trigonal BiGaSeO<sub>6</sub> (P312)
functional: r2SCAN
formation energy: -1.23 eV/atom

orthorhombic ordered Mg<sub>0.25</sub>Zn<sub>0.75</sub>S<sub>0.5</sub>Se<sub>0.5</sub> (Fmm2)
functional: LDA
formation energy: -0.91 eV/atom

trigonal Ti<sub>2</sub>SnS<sub>6</sub> (P-3m1)
functional: mBEEF
remark: doubtful: it includes the strain energy of another functional's geometry
formation energy: -1.05 eV/atom

monoclinic B<sub>5</sub>N<sub>2</sub>Sb<sub>2</sub>As (Cm)
functional: r2SCAN+SOC
formation energy: 0.37 eV/atom

tetragonal LiCaN (P4<sub>2</sub>/mmc)
functional: PET-OMat-S (machine-learned potential)
formation energy: -0.69 eV/atom
lab value: LiCaN (Pnma): formation enthalpy = -217 kJ/mol (powder, high-temperature oxide melt drop solution calorimetry)

rhombohedral Na<sub>2</sub>Li<sub>2</sub>SrP<sub>2</sub> (R-3m)
functional: vdW-DF-cx
remark: doubtful: it includes the strain energy of another functional's geometry
formation energy: -0.73 eV/atom

tetragonal Sr<sub>3</sub>PbTe<sub>4</sub> (P4/mmm)
functional: HSE06
remark: doubtful: it includes the strain energy of another functional's geometry
formation energy: -1.58 eV/atom

monoclinic ordered Zn<sub>0.75</sub>Cd<sub>0.25</sub>S<sub>0.5</sub>Se<sub>0.5</sub> (Cm)
functional: HSE06
formation energy: -0.87 eV/atom

CoSn4 (Ccce)
functional: PBEsol
formation energy: -0.12 eV/atom

Ca4PBiBrCl (P2/m)
functional: r2SCAN
formation energy: -1.68 eV/atom

trigonal Cd<sub>4</sub>HgZnTe<sub>6</sub> (P3m1)
functional: PBEsol
formation energy: -0.33 eV/atom

hexagonal BeHg<sub>2</sub>STe<sub>2</sub> (P6<sub>3</sub>mc)
functional: r2SCAN
formation energy: -0.29 eV/atom

orthorhombic ordered Na<sub>2</sub>InP<sub>0.5</sub>Sb<sub>0.5</sub> (Amm2)
functional: PBEsol
formation energy: -0.14 eV/atom

hexagonal ScCu<sub>2</sub> (P6/mmm)
functional: MACE-MPA-0 (machine-learned potential)
formation energy: -0.20 eV/atom

triclinic Sr<sub>3</sub>Hf<sub>3</sub>Sb<sub>2</sub>P<sub>4</sub> (P-1)
functional: optB86b-vdW
remark: doubtful: it includes the strain energy of another functional's geometry
formation energy: -1.07 eV/atom

orthorhombic strontium disulfide (SrS<sub>2</sub>) (Immm)
functional: RPA@r2SCAN
formation energy: -1.69 eV/atom